- Na2AgSb (space group Cmcm): LDA volume 24.0 Å³ per atom; vs experiment: volume = 26.50 Å³/atom (diffraction)
- Heusler LiAg2In (space group Fm-3m), Mg substituting for Ag, 1 in 16: r2SCAN+D3(BJ) density of states within about 0.4 eV of the Fermi level 0.280 states/eV per atom
- Al1 N3 Sc1 Y1 (space group No. 156), (112̄0)-oriented surface, 4.8 Å thick film: PBEsol surface energy 2.56 J/m²
- Zn2SiO4 (space group I-42d), Sb substituting for Zn, 1 in 8: PBE+D3 (remark: doubtful: the moment doesn't fit the electron count, so bands are partly filled on this k-mesh) net spin moment of the cell 0.887 μB, largest spin moment on one atom 0.437 μB
- ZrTi2SnTe8 (space group P2/m), neutral Te-on-Ti antisite, 24-atom cell: PBE+D3(BJ) density of states within about 0.4 eV of the Fermi level 0.510 states/eV per atom
- Bi2 Ca1 Mg2, (11-20) film, with a thickness of about 10 Å: revTPSS theoretical band gap 0.77 eV
- P1 Ru2 (space group No. 225), (111)-oriented surface, 15.8 Å thick film: r2SCAN+rVV10 (remark: doubtful: it includes the strain energy of another functional's geometry) surface energy 2.20 J/m²
- C4 N2 Nb3 Ta3 (space group No. 6): PBE volume 12.0 Å³ per atom
- rock-salt NbC (space group Fm-3m), (001) surface, 6.7 Å film: PBEsol work function 3.63 eV; vs experiment: NbC (Fm-3m): work function = 4.02 eV (298 K)
- HfZr3N4 (space group P-6m2), B substituting for N (next to 3 Hf and 3 Zr), 1 in 16: SevenNet-0 (machine-learned potential) substitution energy 2.38 eV
- Cr1 Ge1 Nb1 (space group No. 189): PET-OMAD-S (machine-learned potential) volume 14.3 Å³ per atom
- Cd4SSeTe2 (space group R3m): r2SCAN lattice constant a 4.443 Å, lattice constant c 43.57 Å
- Cu1 Fe1 Ni1 (space group No. 156), Pt replacing Fe, 1 out of 9: PBEsol density of states within about 0.4 eV of the Fermi level 0.866 states/eV per atom, spin polarisation near the Fermi level -45.02 %, net spin moment of the cell 25.48 μB, largest spin moment on one atom 2.459 μB
- Ir1 Si1 (space group No. 198), (001)-oriented surface, 9.5 Å thick film: PBEsol mean distance to the nearest neighbour 2.421 Å, distance between the film's outermost nuclei 7.674 Å, shortest distance between two atoms 2.384 Å
- GaAl3O6 (space group R3), neutral Ga-on-Al antisite (site 2 of 3), 40-atom cell, from the pure elements: PET-OMat-S (machine-learned potential) formation energy 3.12 eV
- zinc-blende Sn₀.₅Ge₀.₅: PBEsol density of states within about 0.4 eV of the Fermi level 0.064 states/eV per atom